At the PBE+D3(BJ) level, an atomically thin sheet of monoclinic Sn₂GeSSe₅ (Cm) (2-layer) (remark: doubtful) shows an ionization energy of 5.89 eV.

At the PET-OMat-S (machine-learned potential) level, a neutral Sb vacancy (10-fold site) in Au2InSnSb2 (R3m) (24-atom cell, from the pure elements) shows a defect formation energy of 0.13 eV.

At the MACE-MPA-0 (machine-learned potential) level, the trigonal TlAlPAs(112̄0) surface (P3m1) (thickness t = 6.2 Å) shows a surface energy of 0.48 J/m2.

According to DFT (PBEsol), the (11-20) surface of PdInSn2 (P-3m1) (8.9 Å film) has a work function of 4.42 eV.

At the PET-OMAD-S+D3(BJ) (machine-learned potential) level, monoclinic Bi₅Sb₃Te₃Se₃ (Cm) shows a volume of 29.1 Å³/atom.

At the DFT (PBE) level, a F dopant on an O site (site 3 of 3) in orthorhombic Ta₂O₅ (Cmmm) (substitution level 1/20) shows a substitution energy of 0.47 eV.

At the optB88-vdW level, the monoclinic TaW₅(100) surface (P2/m) (thickness t = 5.5 Å) (remark: doubtful: it includes the strain energy of another functional's geometry) shows a surface energy of 3.88 J/m2.

At the r2SCAN meta-GGA level, the tetragonal AgAu(101) surface (P4/mmm) (thickness t = 11.7 Å) (remark: doubtful: it includes the strain energy of another functional's geometry) shows a surface energy of 0.91 J/m2.

According to DFT (PBEsol), the trigonal NiCuAl₃(112̄0) surface (P3m1) (thickness t = 4.1 Å) has a density of states within about 0.2 eV of the Fermi level of 0.480 states/eV per atom.

According to r2SCAN meta-GGA, the rhombohedral PdAu(112̄0) surface (R3̄m) (thickness t = 9.9 Å) (remark: doubtful) has a density of states within about 0.2 eV of the Fermi level of 0.708 states/eV per atom.

At the DFT (PBEsol) level, orthorhombic WPtNi (Imm2) shows an energy of formation of -0.26 eV/atom.

According to HSE06@PBE, the (11-20) surface of B2NP (R3m) (8.6 Å film) has an ionization energy of 5.29 eV.

According to DFT (PBEsol), monoclinic TaNb₃PN₃ (Pm) has a volume of 11.9 Å³/atom.

At the HSE06 hybrid DFT level, the chalcopyrite AgAlS₂(110) surface (thickness t = 8.0 Å) shows an ionization energy of 6.76 eV.

According to r2SCAN meta-GGA, the (110) surface of zinc-blende InP (F-43m) (10.4 Å film) has an electron affinity of 4.09 eV. Experiment gives it an electron affinity of 4.4 eV ((110) face, derived from the photoelectric threshold).

According to WC, the rhombohedral MgPb(112̄0) surface (R3̄m) (thickness t = 8.9 Å) has a work function of 3.72 eV.

At the PBE+D3(BJ) level, Bi2InSb3Te9 (Cm) shows a volume of 31.9 Å³/atom.

According to DFT (PBEsol), orthorhombic ordered W₀.₅Mo₀.₅ (Pmm2) has a volume of 15.5 Å³/atom.

At the HSE06@PBE level, the (001) surface of rutile GeO2 (P42/mnm) (5.8 Å film) shows a calculated band gap of 3.95 eV. In experiments on bulk GeO2 (rutile, P42/mnm), the band gap is 4.68 eV (10 K, optical absorption).

At the DFT (PBE) level, the monoclinic Nb₃Co₈(100) surface (C2/m) (thickness t = 12.0 Å) shows a work function of 4.27 eV.

According to DFT (PBE), a N dopant on a C site (site 1 of 3) in rhombohedral Ta₄C₃ (R3m) (substitution level 1/12) has a density of states within about 0.4 eV of the Fermi level of 0.302 states/eV per atom.

According to DFT (PBEsol), the cubic PdSe₂(010) surface (Pa3̄) (thickness t = 6.3 Å) has a surface energy of 0.33 J/m2.

At the optB86b-vdW level, the CsCl-type AuMg(110) surface (thickness t = 18.4 Å) shows a calculated band gap of 0.00 eV.

According to DFT (PBE), a (11-20) film of CoPd (about 8 Å thick, with Pt for the outermost Pd) has a work function of 5.00 eV.

At the HSE06@PBE level, the (100) surface of CaLaAlO4 (I4mm) (9.3 Å film) shows an ionization energy of 5.56 eV.

According to DFT (PBE), the rhombohedral ordered In₀.₈Al₀.₂P₀.₄As₀.₆(112̄0) surface (R3m) (thickness t = 6.4 Å) has an ionization energy of 5.14 eV.

At the r2SCAN meta-GGA level, a Sn dopant on a vanadium site (site 2 of 2) in a sheet of V₂MoO₈ (substitution level 1/6) (remark: doubtful) shows an ionization energy of 8.79 eV.

According to AM05, the monoclinic PtCu₅(100) surface (C2/m) (thickness t = 5.2 Å) has a density of states within about 0.2 eV of the Fermi level of 0.393 states/eV per atom.

At the rev-vdW-DF2 level, the neutral Si vacancy (site 5 of 5) in monoclinic NbW₂GeSi₅ (Cm) (27 atoms per supercell) shows a density of states within about 0.4 eV of the Fermi level of 0.361 states/eV per atom.

According to DFT (PBE), an atomically thin sheet of Al₂Cl₅F (remark: doubtful: the cell and its end members may not have kept one structure) has an energy of mixing from AlCl3 and AlF3 as such sheets of 18.82 meV/atom.

According to PBE+D3(BJ), the neutral Se vacancy (next to 3 Pt) in trigonal TiPtSe₄ (P3̄m1) (24 atoms per supercell) has a density of states within about 0.4 eV of the Fermi level of 0.384 states/eV per atom.

At the r2SCAN meta-GGA level, a (010) surface slab of CrMnAs₂ (≈12-Å-thick layer with the outermost Cr substituted by Fe, indices in the ordered crystal's lattice basis) shows a density of states within about 0.2 eV of the Fermi level of 0.567 states/eV per atom, a spin polarisation near the Fermi level of -9.31 % and a largest spin moment on one atom of 2.659 μB.